First-principles data

Q: What does DFT (LDA) give for RhLiS₂ (P3̄m1) (remark: without LO-TO splitting)?
A: The highest-frequency Γ mode without LO–TO splitting is 355 cm-1.

Task: estimate the DFT-PBEsol result for BaMgGe (Pnma) (remark: without LO-TO splitting).
Answer: highest-frequency Γ mode without LO–TO splitting 237 cm-1

Task: estimate the DFT-PBEsol result for RhRuZrSc (F4̄3m) (remark: without LO-TO splitting).
Answer: highest-frequency Γ mode without LO–TO splitting 255 cm-1

Task: estimate the DFT-r2SCAN result for CrSbF₆ (R3̄) (+1.5% shear, axes [11̄00] and [0001]) (remark: doubtful: it relaxed to a cell whose proportions differ from the given one's by over 8%; without LO-TO splitting).
Answer: highest-frequency Γ mode without LO–TO splitting 565 cm-1

Task: estimate the SevenNet-l3i5 (machine-learned potential) result for scheelite-type lutetium vanadate (I4₁/a) (under 5 GPa pressure) (remark: without LO-TO splitting).
Answer: highest-frequency Γ mode without LO–TO splitting 813 cm-1
As measured, LuVO4 (I41/a) at ambient pressure has a highest zone-centre phonon of 830 cm⁻¹ (Raman).

Q: What does DFT-PBEsol give for Pt₃Ti₂ (C2/m) (remark: without LO-TO splitting)?
A: The highest-frequency Γ mode without LO–TO splitting is 285 cm-1.

Q: What does Stillinger-Weber (force field) give for Zn₂SeTe (P3m1) (remark: without LO-TO splitting)?
A: The highest-frequency Γ mode without LO–TO splitting is 321 cm-1.

Task: estimate the DFT-r2SCAN result for Hg₃La₂Sr (P4/mmm) (+1.5% shear, axes [100] and [001]) (remark: without LO-TO splitting).
Answer: highest-frequency Γ mode without LO–TO splitting 106 cm-1

Q: What does PET-OMAD-S (machine-learned potential) give for ZnRh₂Mo (I4/mmm) (remark: without LO-TO splitting)?
A: The highest-frequency Γ mode without LO–TO splitting is 216 cm-1.

Task: estimate the HSE12s result for ZnPt₂Ru (P4/mmm) (remark: without LO-TO splitting).
Answer: highest-frequency Γ mode without LO–TO splitting 220 cm-1

Task: estimate the DFT-r2SCAN result for TiRu2NiAl2 (Cmmm) (remark: without LO-TO splitting).
Answer: highest-frequency Γ mode without LO–TO splitting 359 cm-1

Q: What does PET-OMAD-S (machine-learned potential) give for Sn7Si (R3m) (-0.75% biaxial strain in the (11-20) plane) (remark: without LO-TO splitting)?
A: The highest-frequency Γ mode without LO–TO splitting is 313 cm-1.

Task: estimate the r²SCAN+D3(BJ)-ATM result for BaAl2O4 (I41/a) (remark: without LO-TO splitting).
Answer: highest-frequency Γ mode without LO–TO splitting 729 cm-1

Q: What does DFT-PBEsol give for InAl3P2Sb2 (Cm) (remark: without LO-TO splitting)?
A: The highest-frequency Γ mode without LO–TO splitting is 388 cm-1.

Task: estimate the DFT-PBEsol result for Al3P2As (Imm2) (+1.6% biaxial strain in the (001) plane) (remark: without LO-TO splitting).
Answer: highest-frequency Γ mode without LO–TO splitting 424 cm-1

Task: estimate the rVV10 result for Bi₂Sn₂STe₄ (R3m) (same cell size and shape as Ge₂Bi₂STe₄) (remark: without LO-TO splitting).
Answer: highest-frequency Γ mode without LO–TO splitting 202 cm-1

Q: What does DFT-PBEsol give for GaInAg₂Te₄ (I4̄2m) (remark: without LO-TO splitting)?
A: The highest-frequency Γ mode without LO–TO splitting is 206 cm-1.

Task: estimate the DFT-PBEsol result for In₂Si₂S₃O₃ (P1) (-2% [001] uniaxial strain) (remark: without LO-TO splitting).
Answer: highest-frequency Γ mode without LO–TO splitting 858 cm-1

Task: estimate the DFT-r2SCAN result for In₅Ti₃ (Pmmm) (remark: without LO-TO splitting).
Answer: highest-frequency Γ mode without LO–TO splitting 268 cm-1

Q: What does DFT-r2SCAN give for MgHg3S2Se2 (R3m) (on the lattice of MgCd3S2Se2) (remark: without LO-TO splitting)?
A: The highest-frequency Γ mode without LO–TO splitting is 307 cm-1.

Q: What does PET-OMAD-S (machine-learned potential) give for Lu₂YLa₃Se₃S₃ (Cm) (remark: without LO-TO splitting)?
A: The highest-frequency Γ mode without LO–TO splitting is 277 cm-1.

Task: estimate the CHGNet 0.3.0 (machine-learned potential) result for L12 Pd₃Ti ([111] axis strained by +3%, remaining dimensions unchanged) (remark: without LO-TO splitting).
Answer: highest-frequency Γ mode without LO–TO splitting 158 cm-1

Q: What does DFT (LDA) give for RuIrW₂ (P4/mmm) (remark: without LO-TO splitting)?
A: The highest-frequency Γ mode without LO–TO splitting is 222 cm-1.

Q: What does DFT-HSE06 give for Ag₂MgBa (R3̄m) (remark: without LO-TO splitting)?
A: The highest-frequency Γ mode without LO–TO splitting is 222 cm-1.

Q: What does DFT-PBEsol give for CdK₂GeS₄ (I4̄) (remark: without LO-TO splitting)?
A: The highest-frequency Γ mode without LO–TO splitting is 379 cm-1.

Q: What does DFT-PBEsol give for MgIn2ZnF6 (Fm-3m) (remark: without LO-TO splitting)?
A: The highest-frequency Γ mode without LO–TO splitting is 461 cm-1.

Task: estimate the DFT (LDA) result for RbY2CsS4 (P-6m2) (remark: without LO-TO splitting).
Answer: highest-frequency Γ mode without LO–TO splitting 316 cm-1

Task: estimate the DFT-HSE06 result for CuNiTe (F4̄3m) (-3% equibiaxial strain in (001), other strain components zero) (remark: without LO-TO splitting).
Answer: highest-frequency Γ mode without LO–TO splitting 251 cm-1

Q: What does MACE-MPA-0 (machine-learned potential) give for GaAgPdBa (R3m) (remark: without LO-TO splitting)?
A: The highest-frequency Γ mode without LO–TO splitting is 155 cm-1.

Q: What does DFT-HSE06 give for Cr₂SrC₂ (I4/mmm) (remark: without LO-TO splitting)?
A: The highest-frequency Γ mode without LO–TO splitting is 579 cm-1.

Task: estimate the DFT-HSE06 result for GaZn₂YMg (I4̄m2) (same cell size and shape as MgYZn₂Pb) (remark: without LO-TO splitting).
Answer: highest-frequency Γ mode without LO–TO splitting 224 cm-1

Q: What does r²SCAN+D3(BJ) give for SnHfS₂Te₂ (P3m1) (remark: without LO-TO splitting)?
A: The highest-frequency Γ mode without LO–TO splitting is 303 cm-1.